First-principles data

* Sc<sub>4</sub>SiGeS<sub>2</sub> (space group I-4m2), at the lattice parameters of Y<sub>4</sub>SiGeS<sub>2</sub>: DFT-r2SCAN computed band gap 0.00 eV
* BaCF (space group C2/m), +1.2% biaxial strain in the (001) plane: PET-MAD-S 1.6 (machine-learned potential) volume per atom 21.8 Å³/atom
* YAlO3 (space group Pmc21): GW (G0W0@HSE06) computed band gap 6.92 eV
* ZnCu<sub>2</sub>Cl<sub>4</sub> (space group P-42m): DFT-PBEsol volume per atom 20.8 Å³/atom
* ordered Hf<sub>1.5</sub>Ti<sub>0.5</sub>Rh (space group P4/mmm): DFT-PBEsol mass density 12.49 g/cm³, nearest-neighbor distance averaged over all atoms 2.810 Å, cell length a 3.250 Å, cell length c 9.938 Å, average nearest-neighbor distance at the 14-coordinate Ti site 3.079 Å
* AlCuIrZr (space group F-43m): DFT-HSE06 (remark: without LO-TO splitting) maximum zone-center phonon frequency (no LO-TO splitting) 265 cm^-1
* CdHg2MnS4 (space group Cm): MACE-MPA-0 (machine-learned potential) (remark: not the ground state) volume per atom 25.5 Å³/atom
* vanadium metal (space group Pm-3n): BEEF-vdW density of states within about 0.2 eV of the Fermi energy 1.410 states/eV per atom
* Zn<sub>2</sub>HgSSe<sub>2</sub> (space group P3m1): DFT (LDA) volume per atom 22.4 Å³/atom
* HgAcO<sub>6</sub>I (space group P312), biaxially strained by +3% in the (0001) plane: DFT-r2SCAN out-of-plane strain ε<sub>⊥</sub> for the (0001) orientation -3.546 %
* TeSe<sub>2</sub> (space group R-3m), biaxially strained by +1% in the (0001) plane: r2SCAN+D3(BJ) ΔE vs. the undeformed cell 1.558 meV/atom, average in-plane stress (σ<sub>xx</sub> + σ<sub>yy</sub>)/2 (tensile > 0) 0.901 GPa
* NaBC (space group P6<sub>3</sub>/mmc), biaxially strained by +3% in the (0001) plane: r2SCAN+D3(BJ)-ATM (remark: without LO-TO splitting) maximum zone-center phonon frequency (no LO-TO splitting) 951 cm^-1
* silicon monophosphide (space group P-3m1), biaxially strained by -1% in the (0001) plane: r2SCAN+D3(BJ) volume per atom 20.2 Å³/atom; vs expt.: unstrained SiP (Cmc21): volume = 20.64 Å³/atom (293 K, diffraction)
* Al<sub>4</sub>InSbAs<sub>4</sub> (space group R3m), biaxially strained by -0.5% in the (11-20) plane: DFT-r2SCAN ΔE vs. the undeformed cell 0.556 meV/atom, average in-plane stress (σ<sub>xx</sub> + σ<sub>yy</sub>)/2 (tensile > 0) -0.709 GPa
* Ge<sub>2</sub>BO<sub>3</sub>Br (space group P321): PET-OMAD-S (machine-learned potential) bulk modulus 43 GPa
* AlGaPSb (space group Pmm2): TM computed direct gap E<sub>g</sub>,dir 0.504 eV
* A15 IrMo<sub>3</sub>, at p = 5 GPa: DFT-r2SCAN density of states within about 0.2 eV of the Fermi energy 1.016 states/eV per atom
* BiFeLa<sub>3</sub> (space group R3m), biaxially strained by +2% in the (0001) plane: DFT-HSE06 lowest Γ-point phonon frequency excluding acoustic modes (imaginary reported as negative) -93.49 cm^-1
* Pb<sub>3</sub>BeS<sub>4</sub> (space group I-42m): r2SCAN+rVV10 volume per atom 28.4 Å³/atom
* Li12SbAs3 (space group Pm-3m): PET-OMat-S+D3(BJ) (machine-learned potential) VRH shear modulus G 36.48 GPa, Young's modulus (Voigt–Reuss–Hill average) 85.46 GPa, maximum zone-centre vibrational frequency of the computational cell 491.4 cm^-1, excess enthalpy over a mechanical mixture of Fm-3m Li<sub>3</sub>Sb and Fm-3m Li<sub>3</sub>As 10.53 meV/atom, polycrystalline Poisson's ratio ν (Hill average) 0.171, longitudinal sound velocity v<sub>l</sub> (polycrystalline) 5.337 km s⁻¹
* GaCd<sub>2</sub>Ag (space group R3m): PET-MAD-S 1.6 (machine-learned potential) VRH shear modulus G 8.23 GPa, Young's modulus (Voigt–Reuss–Hill average) 23.63 GPa, stiffness matrix element C11 77.57 GPa, stiffness matrix element C12 53.45 GPa, stiffness matrix element C13 56.59 GPa, stiffness matrix element C33 69.16 GPa
* TlAgRb<sub>2</sub>I<sub>4</sub> (space group P2/m), at the lattice parameters of Rb<sub>2</sub>KTlI<sub>4</sub>: DSH+SOC computed band gap 4.74 eV
* Pt<sub>2</sub>HfS<sub>5</sub>Se (space group P3m1): rVV10 lowest Γ-point phonon frequency excluding acoustic modes (imaginary reported as negative) 22.67 cm^-1
* dreyerite (bismuth orthovanadate): PET-OMAD-S (machine-learned potential) (remark: without LO-TO splitting) maximum zone-center phonon frequency (no LO-TO splitting) 850 cm^-1; vs expt.: highest zone-centre phonon = 858 cm⁻¹ (Raman)
* Y2LuGaN (space group P4/mmm): DFT-HSE06 computed band gap 0.00 eV
* CuAu-type RhMn: r2SCAN+rVV10 enthalpy of formation -0.44 eV per atom
* Al<sub>7</sub>Pd<sub>5</sub> (space group I4mm): SevenNet-l3i5 (machine-learned potential) stiffness matrix element C44 25.27 GPa, polycrystalline Poisson's ratio ν (Hill average) 0.406, longitudinal sound velocity v<sub>l</sub> (polycrystalline) 5.178 km s⁻¹, transverse acoustic velocity v<sub>T</sub> in polycrystalline form 2.058 km s⁻¹, Debye temperature from elastic constants 268.7 K
* TaCu2In (space group Fm-3m), +2% biaxial strain in the (110) plane: vdW-DF3-opt1 density of states within about 0.2 eV of the Fermi energy 0.513 states/eV per atom, Fermi velocity averaged over the Fermi surface 3.338 10⁵ m/s
* Zn2Cd2Se3Te (space group Pm): DFT-HSE06 computed direct gap E<sub>g</sub>,dir 1.081 eV
* ZrHfSi<sub>2</sub>O<sub>8</sub> (space group I-4), biaxially strained by +1.2% in the (001) plane: DFT-PBEsol ΔE vs. the undeformed cell 4.283 meV/atom, average in-plane stress (σ<sub>xx</sub> + σ<sub>yy</sub>)/2 (tensile > 0) 5.801 GPa
* PtCuTi (space group P6<sub>3</sub>/mmc): DFT-PBEsol enthalpy of formation -0.56 eV per atom
* InGaS2 (space group R3m), -1% uniaxial strain along [0001]: HSE06+D3(BJ) (remark: without LO-TO splitting) maximum zone-center phonon frequency (no LO-TO splitting) 350 cm^-1